| formula | space group | system | functional | remark | result | observed |
|---|---|---|---|---|---|---|
| Ba2 La1 O6 Ta1 | R-3 | +0.8% strain applied along the [1-100] axis | DFT-PBEsol | - | mean atomic volume 15.9 Å3/atom | - |
| half-Heusler MgAuSn | - | - | HISS | without LO-TO splitting | ω_max(Γ) 211 1/cm | - |
| Cu1 Fe1 N1 | P4/nmm | - | DFT (LDA) | - | DOS near E_F (about ±0.2 eV) 0.997 states/eV per atom; spin polarisation in the vicinity of the Fermi level -41.61 %; maximum site-projected spin moment 2.186 μB | - |
| LiBaSH | P4/nmm | - | DFT-HSE06 | - | electron effective mass 0.42 m_0 | - |
| BaTiS3 (barium titanium sulfide) | R-3c | - | MS1 | - | mean atomic volume 22.7 Å3/atom | BaTiS3 (P63/mmc): volume = 22.92 Å³/atom (diffraction) |
| BiAsO4 (bismuth arsenate) | Pbcn | - | r2SCAN+D3(BJ) | - | low-frequency dielectric constant 52.5 | - |
| B1 La1 Pt3 | P4mm | - | PET-OMAD-S (machine-learned potential) | without LO-TO splitting | ω_max(Γ) 517 1/cm | - |
| Mg2 S1 Se1 | I-42d | -3% equibiaxial strain in (001) | DFT-PBEsol | - | E(ε) − E(0) 6.692 meV atom⁻¹; mean biaxial stress (tension positive) -1.525 GPa | - |
| C1 Si6 Sn1 | P-42m | -2.4% equibiaxial strain in (001) | DFT-PBEsol | - | mean atomic volume 18.0 Å3/atom | - |
| defect chalcopyrite magnesium gallium selenide | - | - | WC | - | calculated band gap 1.79 eV | band gap = 2.96 eV (defect chalcopyrite-like, tetragonal, powder, 300 K, UV-Vis-NIR diffuse reflectance) |
| Ca2BN2I | R-3m | - | PBE0 | - | calculated band gap 4.63 eV | - |
| B1 Ga1 In1 P3 | Cm | - | r2SCAN+rVV10 | doubtful: it includes the strain energy of another functional's geometry | E_f -0.26 eV per atom | - |